DFT (PBE) predicts that ordered Ta₀.₅Nb₀.₅MoIr₂Si₂ [Pm, no. 6] (remark: doubtful: it includes the strain energy of another functional's geometry) has a mixing energy relative to TaMoIr₂Si₂ and NbMoIr₂Si₂ in the Pmc21 structure of -0.397 meV/atom.

DFT-LDA predicts that the Ca_Na defect in NaCrSe₂ [R3̄m, no. 166] (site fraction 1/7) has a substitution energy of -1.11 eV.

DFT (PBE) gives ordered HgSe₀.₄Te₀.₆(100) [Imm2, no. 44] (thickness t = 4.6 Å) an average nearest-neighbor distance of 2.691 angstrom, a z_max − z_min of the slab's atomic positions of 3.245 angstrom and a min. internuclear distance of 2.631 angstrom.

HSE06 hybrid DFT gives the V_Ga⁰ defect (site 3 of 3) in ordered Ga₁.₅Al₀.₅O₃ [R3, no. 146] (40-site supercell) a calculated largest eigenvalue gap in the neighborhood of the Fermi level of 3.261 eV, a calculated HOMO-LUMO gap of 1.324 eV, a net spin magnetisation per cell of 3 Bohr magnetons and a largest on-site spin moment of 0.654 Bohr magnetons. In the lab, Ga1.5Al0.5O3 (alloy, monoclinic beta, C2/m) shows a band gap of 5.15 eV (film, XPS energy loss onset).

PBE+D3(BJ) gives a sheet of ordered InTe₀.₅Se₀.₂₅S₀.₂₅ [Pm, no. 6] (1 monolayer) a formation enthalpy of -0.32 eV/atom.

PET-MAD-S 1.6+D3(BJ) (machine-learned potential) predicts that ordered Cd₀.₅Hg₀.₅S(100) [Pmn2₁, no. 31] (thickness t = 8.5 Å) has a surface formation energy of 0.43 J/m².

r2SCAN meta-GGA predicts that Y₂Pd₂Pb(100) [P4/mbm, no. 127] (thickness t = 7.7 Å) has an average nearest-neighbor distance of 2.867 angstrom, a z_max − z_min of the slab's atomic positions of 5.973 angstrom and a min. internuclear distance of 2.778 angstrom.

r2SCAN meta-GGA predicts that the (001) surface of Mg3Zn2O5 [Immm] (15.1 Å film) has a surface formation energy of 1.85 J/m².